We ran PET-MAD-S 1.6 (machine-learned potential) on Lu6AuHg (#200) (remark: without LO-TO splitting) and found that its maximum zone-center phonon frequency (no LO-TO splitting) is 168 cm-1.

We ran GGA-PBE on TiMoC (#160) and found that its cell length a is 3.050 Å, its lattice parameter c is 14.30 Å, its crystal density is 6.737 g/cm³ and its mean NN distance is 2.107 Å.

We ran LDA (VWN) on ReTe2 (Pa-3) (remark: doubtful) and found that its density of electronic states g(E) within roughly 0.4 eV on either side of the Fermi level is 1.020 states/eV per atom.

When LaYAl2O6 (#123) is calculated with GGA-PBEsol, the calculated E_g is 3.05 eV.

We ran LDA+U on Ta3VO10 (#6) (in the Ta3NbO10 lattice) and found that its average electron effective mass is 1.82 m0.

When LiNbS3 (R-3) (-0.75% uniaxial strain along [1-100]) is calculated with WC (remark: doubtful), the average electron effective mass is 0.81 m0.

We ran PBE+D3(BJ) on Ba2HgSnH8 (#99) and found that its formation energy from the elements is -0.14 eV atom⁻¹.

We ran GGA-PBE on hollandite KRu4O8 (under uniaxial strain of +1% in the [001] direction, other dimensions fixed) and found that its mean NN distance is 2.044 Å, its smallest first-neighbour distance of ruthenium is 1.937 Å and its maximum first-shell bond length around ruthenium is 2.066 Å.

We ran GGA-PBE on TaNbW2 (P2/m) (-1.5% uniaxial strain along [010]) and found that its maximum first-shell bond length around tantalum is 2.827 Å and its average Poisson strain is 0.566 %.

We ran r²SCAN on HfTiSi2O8 (#47) (-4.5% isotropic strain within the (010) plane) and found that its volume is 9.0 Å³/atom.

We ran GGA-PBEsol on Mg2Cd3Te5 (R3m) (-2% uniaxial strain along [0001]) and found that its calculated minimum direct energy gap is 1.094 eV. Experimentally, Cd0.6Mg0.4Te (alloy, F-43m) has a band gap of 2.35 eV (film, 5 K).

We ran PET-OMAD-S+D3(BJ) (machine-learned potential) on Ge3Si3N8 (#174) and found that its volume is 11.2 Å³/atom.

We ran GGA-PBEsol on a 2D sheet of InGaTe2 and found that its in-plane ⟨Y_2D⟩ is 46.27 N/m.

We ran LDA on zinc blende BP (#216) and found that its volume is 11.3 Å³/atom. Measurements on it find a volume of 11.68 Å³/atom (diffraction).

When Sr4MgV3O12 (P1) is calculated with r²SCAN, the maximum local spin moment is 0.880 Bohr magnetons.

When Sr2HfSnO6 (#83) is calculated with GGA-PBE, the volume is 13.9 Å³/atom.